First-principles data

GdN (Fm-3m) was studied in r2SCAN+rVV10, where its spin moment of Gd equals 6.92 μB. In experiments on GdN (Fm-3m), the ordered moment is 7 μB (film, 79.4 nm, for Gd, SQUID saturation magnetisation).

Within r²SCAN, LiCrGe2O6 (P21/c) is found to have an elastic constant C33 of 178 GPa, an elastic constant C44 of 63.9 GPa and an elastic constant C66 of 73.2 GPa.

Within r2SCAN0, EuB6 (Pm-3m) is found to have an isotropic shear modulus of 124 GPa, an isotropic Young's modulus of 294 GPa, an isotropic Poisson's ratio of 0.190, an elastic constant C11 of 456 GPa, an elastic constant C12 of 9.4 GPa and an elastic constant C13 of 9.4 GPa. When it is measured, the C11 is 415 GPa (single crystal, 200 K, ultrasonic) and the C12 is 42 GPa (single crystal, 200 K, ultrasonic).

portlandite (Ca(OH)2) was studied in MS2, where its elastic constant C33 equals 40.8 GPa, its elastic constant C44 equals 9.7 GPa and its elastic constant C66 equals 35.4 GPa. Experimentally, Ca(OH)2 (P-3m1) has a C33 of 32.6 GPa (portlandite), a C44 of 12 GPa (single crystal, Brillouin scattering) and a C66 of 36.3 GPa (single crystal, Brillouin scattering).

beta1-Ni3Si was studied in vdW-DF3-opt2, where its formation energy equals -0.46 eV per atom. Experimentally, it has a formation enthalpy of -148.5 kJ/mol, or -0.3848 eV/atom (L12).

CsCl-type CsI (Pm-3m) was studied in BEEF-vdW, where its lattice constant a equals 4.731 Å. As measured, it has a = 4.568 Å (traces of 0.01% Na, 0.05% Rb).

Within MS2, RuIn3 (P42/mnm) is found to have a lattice constant a of 6.988 Å and a lattice constant c of 7.237 Å. As measured, it has a = 7.003, c = 7.247 Å (diffraction).

Within rVV10, perovskite BaZrS3 (Pnma) is found to have a volume of 25.5 Å³ per atom.

Within r2SCANh, trippkeite CuAs2O4 is found to have a volume of 14.8 Å³ per atom. As measured, CuAs2O4 (P42/mbc) has a volume of 14.65 Å³/atom (diffraction).

Within r2SCAN0, Mn5Si3-type Ti5Si3 is found to have a volume of 15.1 Å³ per atom. Experimentally, it has a volume of 15.57 Å³/atom (diffraction).

BaPd(IO3)4 (P1) (on the r2SCAN structure) was studied in r2SCANh, where its calculated least direct gap equals 3.42 eV. As measured, it has a band gap of 1.97 eV (UV-vis diffuse reflectance).

spinel ZnGa2O4 was studied in revPBE, where its calculated least direct gap equals 2.44 eV.